First-principles data

formula & symmetry & system & method & remark & result & expt. \\
\hline
CrMnIrNi intermetallic & No. 47 & - & r2SCAN & not the ground state; doubtful & polycrystalline shear wave velocity 3.620 km/s; θD^el 529.3 K & - \\
MgVPO6 & No. 8 & - & r2SCAN & doubtful & electron effective mass m* 2.65 m0 & - \\
C5FeO5 & C2/c & at 3 GPa & LDA+U & - & computed band gap Eg 3.4 eV & - \\
Zn8SeS3Te4 & No. 5 & - & r2SCAN & - & enthalpy of formation -0.7 eV atom⁻¹ & - \\
C4H12Cl2CoN20 & No. 104 & at 8 GPa & r2SCAN+rVV10 & - & net magnetization 0.0 μB per atom & - \\
LiAgAl2Sn2Se8 & No. 44 & +1.5% uniaxial strain along [001] & HSE06 & - & computed min. direct gap 0.895 eV; median ħω of optical transitions 5.347 eV & - \\
Pd5AuBi & P4/mmm & - & r2SCAN & - & computed band gap Eg 0.0 eV & - \\
CuC2N3 & No. 62 & - & r2SCAN0 & - & computed min. direct gap 5.061 eV & - \\
Ag2NiSn intermetallic & No. 129 & - & r2SCAN & without LO-TO splitting & highest-frequency Γ mode without LO–TO splitting 197 cm⁻¹ & - \\
mercury bismuth iodide Hg3BiI3 & No. 6 & -3% uniaxial strain along [010] & r2SCAN & - & E_strain 1.840 meV atom⁻¹; uniaxial tensile stress (negative in compression) -0.464 GPa & - \\
AlGaTe2 & P4/nmm & -0.5% biaxial strain in the (001) plane & v2-sregTM & doubtful: the k-mesh, or the interpolation on it, may be too coarse & density of states within about 0.2 eV of the Fermi energy 0.437 states/eV per atom & - \\
SrZrTeO6 & No. 149 & - & r2SCAN & - & enthalpy of formation -2.6 eV atom⁻¹ & - \\
Sc3RuIr2Al3 intermetallic & No. 189 & - & PBEsol & - & mean atomic volume 16 Å3/atom & - \\
HfZr2SiC4 & No. 156 & - & r2SCAN & - & mean atomic volume 15 Å3/atom & - \\
Pb4STe3 & No. 166 & +3% biaxial strain in the (0001) plane, other dimensions held & GFN1-xTB (tight binding) & - & E_strain 32.09 meV atom⁻¹; mean in-plane normal stress in the tension-positive convention 5.729 GPa & - \\
Sc2InTe & P63/mmc & - & PBEsol & - & mean atomic volume 25 Å3/atom & - \\
tetragonal SiS2 & - & at 3 GPa & rSCAN & - & computed min. direct gap 3.161 eV & - \\
Ba2SrScTi2O9 & No. 164 & - & mBEEF & - & mean atomic volume 13 Å3/atom & - \\
MgCd3Zn2Se6 & P3m1 & - & r2SCAN & - & elastic stiffness constant C33 99.66 GPa; elastic stiffness constant C44 15.02 GPa; Poisson's ratio (Voigt–Reuss–Hill average) 0.350; longitudinal wave speed cL in a polycrystal 3.931 km/s; polycrystalline shear wave velocity 1.886 km/s; θD^el 212.4 K & - \\
zinc iridium germanide ZnIr2Ge & No. 225 & - & PET-OMat-S (machine-learned potential) & - & enthalpy of formation -0.2 eV atom⁻¹ & - \\
Ga3AlSe2S2 & No. 156 & - & rev-vdW-DF2 & - & elastic stiffness constant C13 10.26 GPa; elastic stiffness constant C33 36.35 GPa; elastic stiffness constant C44 9.53 GPa; Poisson's ratio (Voigt–Reuss–Hill average) 0.244 & - \\
calcium lead telluride CaPb2Te3 & No. 71 & - & HSE06 & - & computed min. direct gap 1.881 eV; harmonic average of the effective mass of holes over crystal directions 0.178 m0 & - \\
C12H12N2S2 & No. 2 & - & rVV10 & - & harmonic average of the effective mass of holes over crystal directions 1.850 m0 & - \\
hcp Ru & - & -0.8% biaxial strain in the (0001) plane & r2SCAN & - & mean atomic volume 13 Å3/atom & unstrained Ru (P63/mmc): volume 13.57 Å³/atom (diffraction) \\
Ti2FeCu intermetallic & No. 123 & - & HSE06 & - & enthalpy of formation 0.1 eV atom⁻¹ & - \\
SrLaAu4Sn4 intermetallic & No. 99 & - & BLYP & - & enthalpy of formation -0.5 eV atom⁻¹ & - \\
SbInO3 & No. 8 & - & DSH & - & computed min. direct gap 5.777 eV & - \\
calcium ruthenium carbide CaRuC & No. 129 & - & PBEsol & - & minimum optical phonon frequency ω_min at the Γ point (imaginary modes negative) 89.94 cm⁻¹ & - \\
Ta3W2Nb3 intermetallic & No. 44 & - & r2SCAN & - & mass density 14.17 g/cm3; average nearest-neighbor distance 2.794 Å; unit cell dimension a 3.251 Å; lattice parameter b 4.651 Å; c lattice constant 18.43 Å; mean first-shell distance ⟨R⟩ for the Nb site 2.911 Å & - \\
TlHF2 & No. 194 & - & RPA@r2SCAN & - & enthalpy of formation -1.7 eV atom⁻¹ & - \\
Ni5Cu & P-6m2 & - & LDA & - & mean atomic volume 10 Å3/atom & - \\
L12 Pt3In & No. 221 & - & r2SCAN & - & unit cell dimension a 4.019 Å; mass density 17.91 g/cm3; average nearest-neighbor distance 2.842 Å; distance from platinum to the closest atom in its first coordination shell 2.842 Å; maximum first-shell Pt–neighbour separation r_max 2.842 Å & a = 3.99 Å (Cu3Au type), density 18.33 g/cm³ (yixunite) \\